Ba2Sb2O5 in P21/m | HSE06 | formation energy: -2.13 eV per atom
CoTi2Se4 in C2/m | r²SCAN | net magnetic moment: 0.00 μB per atom
V16TeSe15 in Fmm2 | r²SCAN | formation energy: -1.02 eV per atom
GaAl2P3 in Cc | derived from a search for surface states (r2SCAN+rVV10) (remark: may differ on a face or cut of like energy) | share of the crystal's semilocal gap that the face keeps: 73 %
orthorhombic germanium monosulfide in Pnma | rev-vdW-DF2 | density: 4.16 g/cm³ | energy above competing phases: -82 meV/atom [expt.: density = 4.24 g/cm³ (single crystal, 298 K)]
Ti4GaAlN2 in P-6m2, (0001) surface, slab: large | RPBE | adsorption energy of Cl by RPBE: -2.69 eV | adsorption energy of OH by RPBE: -2.30 eV | adsorption energy of Cl less that of OH by RPBE: -0.387 eV
Tl2Ti2O7 in Fd-3m, (100) surface | r²SCAN (remark: perhaps lowered by a distortion) | surface energy: 0.81 J/m²
YFe3Al2 in Cmmm, (221) surface | r²SCAN | surface energy: 1.81 J/m²
ThUC2 in R-3m | r²SCAN (remark: the magnetic order is undecided) | net magnetic moment: 0.00 μB per atom
La2SbN in Cmce | r2SCAN+rVV10 | density: 6.41 g/cm³ | energy above competing phases: -42 meV/atom | cohesive energy: 5.62 eV/atom
PrRhO3 in Pnma | r²SCAN | volume: 12.3 Å³ per atom [expt.: volume = 12.13 Å³/atom (294 K, diffraction)]
Na3ErBr6 in P21/c | r2SCAN+rVV10 | density: 4.20 g/cm³ | energy above competing phases: 7 meV/atom
C4P2F12 in P-1, (100) surface | r2SCAN+rVV10 | surface energy: 0.10 J/m²
TaNbO2N2 in C2/m, (110) surface | band alignment (HSE06, as a correction to r2SCAN) | barrier for electrons from cubic SiC by HSE06: -0.10 eV | barrier for holes from cubic SiC by HSE06: 0.94 eV | limiting barrier from cubic SiC by HSE06 at the most stable face: -0.10 eV
MgRh2Ge in Fm-3m | r2SCAN+rVV10 | density: 9.16 g/cm³ | energy above competing phases: -10 meV/atom | cohesive energy: 5.02 eV/atom | states at Fermi level: 0.26 per eV per atom
BaPd2In3 in Cmcm | r²SCAN | density: 7.96 g/cm³ | energy above competing phases: 9 meV/atom | cohesive energy: 3.55 eV/atom | states at Fermi level: 0.50 per eV per atom